When AlNbO4 (aluminum niobium oxide) [P2/c, monoclinic] is calculated with HSE06, the calculated E_g is 4.75 eV.
When LaI2Br [Cmcm] is calculated with r2SCAN, of the electrons alone, the optical anisotropy Δn is 0.294 and the refractive index n is 2.145.
When Hg2SO4 [P2/c, monoclinic] is calculated with r2SCAN+D4, the mean atomic volume is 16.6 Å³ per atom. When Hg2SO4 (P2/c) is measured, the volume is 16.59 Å³/atom (295 K, diffraction).
When BeSiP2 [Pna2_1, orthorhombic] is calculated with HSE06, the calculated E_g is 1.88 eV.